{"formula": "LiPd6Si4", "sg": "P-6m2", "xc": "r²SCAN", "calculated band gap [eV]": 0.00}
{"formula": "tetragonal Ge2OSr2Y2", "sg": "I4/mmm, tetragonal", "xc": "r²SCAN", "resistivity times mean free path along worst axis [×10⁻¹⁶ Ω m²]": 441}
{"formula": "hexagonal AlHf2Mn3", "sg": "P6_3/mmc, hexagonal", "xc": "r²SCAN", "mean Bader basin volume (Hf) [Å³]": 16.2, "mean Bader basin volume (Mn) [Å³]": 16.9, "mean Bader basin volume (Al) [Å³]": 14.3}
{"formula": "Ruddlesden-Popper Mn2O7Sr3", "xc": "HSE06", "calculated least direct gap [eV]": 2.18}
{"formula": "Fe5O7F3", "sg": "Pmn21", "xc": "r²SCAN+U shifted to the HSE06 gap", "calculated onset above band gap [eV]": 0.17, "onset of direct absorption at 10 per μm [eV]": 1.65, "direct absorption at 589 nm [per μm]": 28, "efficiency of an ideal solar cell 0.5 μm thick by direct absorption [%]": 29.0}
{"formula": "monoclinic Cu2S4Tl2U", "sg": "C2/m, monoclinic", "xc": "r²SCAN", "magnetisation [T]": 0.11}
{"formula": "double perovskite IrNaO6Pr2", "xc": "r²SCAN", "elastic constant (C44) [GPa]": 68.4, "elastic constant (C55) [GPa]": 46.6, "elastic constant (C66) [GPa]": 69.3, "elastic constant (C15) [GPa]": 5.4, "elastic constant (C25) [GPa]": -7.7, "elastic constant (C35) [GPa]": 8.1}
{"formula": "tetragonal AuPd6Ti", "sg": "P4/mmm, tetragonal", "xc": "r²SCAN", "mean Bader charge (Ti) [e]": 1.61, "mean Bader charge (Pd) [e]": -0.24, "mean Bader charge (Au) [e]": -0.20}
{"formula": "orthorhombic BO4SrY", "sg": "Pnma, orthorhombic", "xc": "r²SCAN", "electrons per atom (filled shells, Y 4d)": 1.2, "band centre from the valence band top (filled shells, Y 4d) [eV]": -2.02, "electrons per atom (filled shells, B 2p)": 1.0, "band centre from the valence band top (filled shells, B 2p) [eV]": -4.04, "electrons per atom (filled shells, O 2p)": 5.0, "band centre from the valence band top (filled shells, O 2p) [eV]": -2.01}
{"formula": "triclinic O12Ti6V", "sg": "P-1, triclinic", "xc": "r²SCAN+U", "elastic constant (C24) [GPa]": 4.4, "elastic constant (C25) [GPa]": 11.4, "elastic constant (C26) [GPa]": -22.7, "elastic constant (C34) [GPa]": 20.2, "elastic constant (C35) [GPa]": 15.1, "elastic constant (C36) [GPa]": 9.7}
{"formula": "orthorhombic NbTe3", "sg": "Cmcm, orthorhombic", "xc": "r²SCAN+rVV10", "shear modulus [GPa]": 26.2, "Young's modulus [GPa]": 65.3, "Poisson ratio": 0.25, "density [g/cm³]": 7.37, "hydrostatic bulk modulus [GPa]": 38.2, "universal anisotropy index": 2.6}
{"formula": "orthorhombic Ge3LuNi", "sg": "Cmmm, orthorhombic", "xc": "r²SCAN", "interband ε2 (3 eV)": 16, "interband ε2 (5 eV)": 12}
{"formula": "rhombohedral H6K2MnO6", "sg": "R-3, rhombohedral", "xc": "r²SCAN+U", "mean Bader charge (K) [e]": 0.87, "mean Bader charge (Mn) [e]": 2.05, "mean Bader charge (O) [e]": -1.21, "mean Bader charge (H) [e]": 0.58}
{"formula": "monoclinic K2NpSbTe4", "sg": "P2/m, monoclinic", "xc": "r²SCAN+rVV10 shifted to the HSE06 gap", "refractive index at long wavelengths": 2.90, "electronic permittivity": 8.43, "refractive index at 589 nm": 3.58, "birefringence at long wavelengths": 0.364, "birefringence at 589 nm": 0.785, "onset of direct absorption at 1 per μm [eV]": 2.00}
{"formula": "orthorhombic In4IrLa2Rh", "sg": "Amm2, orthorhombic", "xc": "r²SCAN", "plasma frequency [eV]": 3.59, "rms Fermi velocity [×10⁵ m/s]": 5.23, "resistivity times mean free path [×10⁻¹⁶ Ω m²]": 20.8, "lowest plasma frequency [eV]": 3.40, "highest plasma frequency [eV]": 3.73, "resistivity times mean free path along best axis [×10⁻¹⁶ Ω m²]": 18.7}
{"formula": "monoclinic AgBaS3Y", "sg": "C2/m, monoclinic", "xc": "r²SCAN+rVV10", "shear modulus [GPa]": 31.1, "Young's modulus [GPa]": 80.3, "Poisson ratio": 0.29, "density [g/cm³]": 4.88, "hydrostatic bulk modulus [GPa]": 63.9, "universal anisotropy index": 0.24}
{"formula": "Ca2HfRh5Si2", "sg": "P4/mbm", "xc": "r²SCAN", "electrons per atom (filled shells, Hf 5d)": 2.8, "band centre from the Fermi level (filled shells, Hf 5d) [eV]": -2.66, "electrons per atom (filled shells, Rh 4d)": 8.5, "band centre from the Fermi level (filled shells, Rh 4d) [eV]": -2.87, "electrons per atom (filled shells, Si 3p)": 2.8, "band centre from the Fermi level (filled shells, Si 3p) [eV]": -4.30}
{"formula": "tetragonal double perovskite AgAuCl6Cs2", "xc": "GW (G₀W₀@r²SCAN)", "quasiparticle weight at valence top": 0.67, "quasiparticle weight at conduction bottom": 0.68}
{"formula": "cubic AgAlLi2", "sg": "F-43m, cubic", "xc": "r²SCAN", "volume [Å³ per atom]": 15.4, "experiment": "volume = 16.00 Å³/atom (diffraction)"}
{"formula": "tetragonal Cu2InIr", "sg": "P4/mmm, tetragonal", "xc": "r²SCAN", "nearest neighbours (Cu–Cu) [Å]": 2.72, "nearest neighbours (Ir–In) [Å]": 2.72}
{"formula": "monoclinic Al3La2Ru2", "sg": "C2/m, monoclinic", "xc": "r²SCAN", "absorption of a small sphere in water (400 to 700 nm) [μm²/μm³]": 15, "absorption of a small sphere in water (700 to 1350 nm) [μm²/μm³]": 4.5}
{"formula": "trigonal CdMnSe2", "sg": "P3m1, trigonal", "xc": "r²SCAN+rVV10", "mean Bader charge (Cd) [e]": 0.81, "mean Bader charge (Mn) [e]": 1.14, "mean Bader charge (Se) [e]": -0.97}
{"formula": "tetragonal GeNa2S4Zn", "sg": "I-4, tetragonal", "xc": "r²SCAN + SOC", "valence spin splitting [meV]": 0.00, "conduction spin splitting [meV]": 0.00}
{"formula": "tetragonal CuPt4Si3Y2", "sg": "P-4m2, tetragonal", "xc": "r²SCAN", "interband ε2 (3 eV)": 9.4, "interband ε2 (5 eV)": 8.0}